Simulation summary

crystal, symmetry, system, functional, remark, highest Γ-point phonon frequency [1/cm], experiment
orthorhombic Pt5Ti, "Cmmm, No. 65", -, DFT-PBEsol, without LO-TO splitting, 235, -
monoclinic CdPSeTe2, "C2/m, No. 12", -, HSE06+D3, without LO-TO splitting, 452, -
Cr3Si-type AuV3, -, -, MACE-MPA-0 (machine-learned potential), without LO-TO splitting, 206, -
Hf4InC2Se, P-6m2, -, PET-OMAD-S (machine-learned potential), without LO-TO splitting, 593, -
tetragonal V3HfP2, "I4mm, No. 107", -, MACE-MPA-0 (machine-learned potential), without LO-TO splitting, 387, -
monoclinic K2FrI2Br, "Cm, No. 8", -, DFT (r2SCAN), without LO-TO splitting, 133, -
rhombohedral In2PAs, "R3m, No. 160", +1% isotropic strain within the (0001) plane, GFN1-xTB (tight binding), without LO-TO splitting, 337, -
rhombohedral AlAgTe2, "R-3m, No. 166", -, DFT-PBEsol, without LO-TO splitting, 269, -
trigonal BiKCsF6, "P3m1, No. 156", -, SevenNet-0 (machine-learned potential), without LO-TO splitting, 440, -
Rb2PtS2, Immm, -, DFT (r2SCAN), without LO-TO splitting, 348, -
orthorhombic Ca4TeSeF4, "Cmmm, No. 65", +2% isotropic strain within the (001) plane, hybrid DFT (HSE06), without LO-TO splitting, 372, -
rhombohedral Sc2Bi2SrO7, "R32, No. 155", -, DFT-PBEsol, without LO-TO splitting, 775, -
tetragonal Ag2BaO2, "I41/amd, No. 141", -, DFT (r2SCAN), without LO-TO splitting, 519, -
tetragonal GaCd2AgTe4, "I-42m, No. 121", -, PET-OMat-S (machine-learned potential), without LO-TO splitting, 185, -
monoclinic Bi2Ba2O5, "P21/c, No. 14", -, MACE-MPA-0+D3(BJ) (machine-learned potential), without LO-TO splitting, 570, -
tetragonal HgCd2S2Te, "I-4m2, No. 119", -, Stillinger-Weber (force field), without LO-TO splitting, 354, -
monoclinic CaClI, "C2/m, No. 12", at p = 0.5 GPa, rVV10, without LO-TO splitting, 241, -
NbWV4, F-43m, on the lattice of MnWV4, DFT-PBEsol, without LO-TO splitting, 461, -
trigonal Al2InN3, "P3m1, No. 156", [0001] axis strained uniaxially by -2%, DFT-PBEsol, without LO-TO splitting, 799, -
orthorhombic AlAg2, "Cmmm, No. 65", -, WC, without LO-TO splitting, 251, -
orthorhombic CuCa2O3, "Immm, No. 71", -2% isotropic strain within the (100) plane, hybrid DFT (HSE06), without LO-TO splitting, 724, "unstrained CuCa2O3 (Immm): highest zone-centre phonon 670 cm⁻¹ (powder, FTIR transmission)"
triclinic GaNaGeSeS3, "P1, No. 1", -, DFT-PBEsol, without LO-TO splitting, 387, -
cubic Pt3Nb, "Pm-3m, No. 221", +1% isotropic strain within the (001) plane, hybrid DFT (HSE06), without LO-TO splitting, 167, -
monoclinic SnMg3SrN4, "Cm, No. 8", "+2.25% biaxial strain in (001), no Poisson relaxation", hybrid DFT (HSE06), without LO-TO splitting, 703, -
orthorhombic PdSi, -, -1.2% isotropic strain within the (100) plane, PET-OMat-S (machine-learned potential), without LO-TO splitting, 369, -
tetragonal CaBa4Te5, "I4/mmm, No. 139", -, DFT (r2SCAN), without LO-TO splitting, 165, -
cubic PbInNa2, "F-43m, No. 216", -, PET-OMAD-S (machine-learned potential), without LO-TO splitting, 149, -
tetragonal Co2YGe2, "I4/mmm, No. 139", "+3% biaxial strain in (001), no Poisson relaxation", DFT (r2SCAN), without LO-TO splitting, 272, -
trigonal LaMg2S3, "P-3m1, No. 164", -, DFT (r2SCAN), without LO-TO splitting, 365, -
orthorhombic GaIn3O6, "Cmc21, No. 36", at p = 12 GPa, DFT-PBEsol, without LO-TO splitting, 709, -
monoclinic Cr2FeS4, "C2/m, No. 12", at p = 6 GPa, DFT (r2SCAN), without LO-TO splitting, 464, "Cr2FeS4 (cubic spinel, Fd-3m) at ambient pressure: highest zone-centre phonon 380 cm⁻¹ (single crystal, FIR reflectivity)"
hexagonal Ir2Si, "P-62m, No. 189", -, DFT (LDA), without LO-TO splitting, 461, -